When InScY2P4 (I-4m2, No. 119) is calculated with PET-MAD-S 1.6 (machine-learned potential), the elastic stiffness c44 is 32.66 GPa, the Poisson's ratio from the Hill-averaged bulk and shear moduli is 0.274, the polycrystalline P-wave velocity is 5.761 km/s, the transverse wave speed c_T in a polycrystalline solid is 3.216 km/s and the θ_D^el is 382.5 K.
We ran HSE on ordered Sn0.5Ge0.5S0.5Te0.5 (Pm, No. 6) (uniaxial strain ε = -1.5% along [010]) and found that its calculated minimum direct energy gap is 1.134 eV and its hole conductivity effective mass (directional harmonic mean) is 0.266 m_0.
When thiourea phase I (CH4N2S) is calculated with MVS, the calculated band gap E_g is 4.07 eV.
When Ga2ZnIr2Co2Fe (P4mm, No. 99) is calculated with PBEsol+DMFT, the largest long-lived d-shell local moment in the paramagnetic state is 2.693 Bohr magnetons and the maximum equal-time d-shell moment is 2.877 Bohr magnetons.
We ran HISS on HgPtBa2N (P4/mmm, No. 123) and found that its atomic volume is 26.5 Å^3/atom.
We ran r²SCAN on Al6Zn6ScY2 (Fmmm, No. 69) (under uniaxial strain of +2.4% in the [001] direction, other dimensions fixed) and found that its calculated band gap E_g is 0.00 eV.
When HfMn2TeO8 (Cmmm, No. 65) is calculated with MACE-MPA-0 (machine-learned potential) (remark: doubtful: it relaxed to a cell whose proportions differ from the given one's by over 8%), the min. optical phonon freq. at Γ (imag. as negative) is 80.49 1/cm.
We ran RS-DDH on ordered Zr0.5Ti0.5O2 (P-42_1m, No. 113) (uniaxial strain ε = -1% along [001]) and found that its calculated minimum direct energy gap is 4.017 eV. Experiment gives unstrained Zr0.5Ti0.5O2 (alloy, Pbcn) a band gap of 3.65 eV (diffuse reflectance at room temperature).
When BiNi2SbAs2 (P2_1, No. 4) (same cell size and shape as Pt2BiSbAs2) is calculated with MS2, the density of states within about 0.4 eV of the Fermi energy is 0.468 states/eV per atom.
When GaCd2CuS4 (Pmn2_1, No. 31) (same cell size and shape as CuCd2GaSe4) is calculated with HSE (remark: doubtful), the 589 nm extinction coefficient is 0.328.
We ran LDA+SOC on AlGa2N2As (P3m1, No. 156) (same cell size and shape as Ga2AlN2P) and found that its calculated band gap E_g is 0.00 eV.
We ran GFN1-xTB (tight binding) on RuO2 (P42/mnm) (-0.5% biaxial strain in the (110) plane) and found that its atomic volume is 10.5 Å^3/atom. As measured, unstrained RuO2 (P42/mnm) has a volume of 10.45 Å³/atom (diffraction).
When SnAg2Cl6 (R-3, No. 148) is calculated with rev-vdW-DF2, the conduction-band effective mass is 0.53 m_0.
We ran GGA-PBEsol on Co7Pb (I4/mmm) and found that its transverse wave speed c_T in a polycrystalline solid is 2.502 km/s and its θ_D^el is 367.4 K.
We ran GGA-PBEsol on CuAu3Re (C2/c, No. 15) (same cell size and shape as MnAu3Cu) and found that its density of states within about 0.2 eV of the Fermi energy is 0.870 states/eV per atom, its degree of spin polarisation around E_F is -3.62 % and its highest spin moment of any atom is 0.842 Bohr magnetons.
We ran GGA-PBEsol on PdFe8Pt3 (P2/m) and found that its atomic volume is 12.7 Å^3/atom.